Calculated properties

Al2Te2O5(TeO3)2 (100) surface (space group P1, No. 1) by r2SCAN meta-GGA → surface energy 0.5 J/m²
ordered In0.5Al0.5Sb (space group P-4m2, No. 115) by HSE06, on the structure from r2SCAN+rVV10 → electronic permittivity in HSE06 11.44
CrB-type LaGa (010) surface by DFT (PBEsol) → surface energy 0.6 J/m²
CdSiP2 (space group I-42d, No. 122) by an optimally tuned hybrid with spin-orbit coupling → computed band gap 2.1 eV [experiment: band gap = 2.2 eV]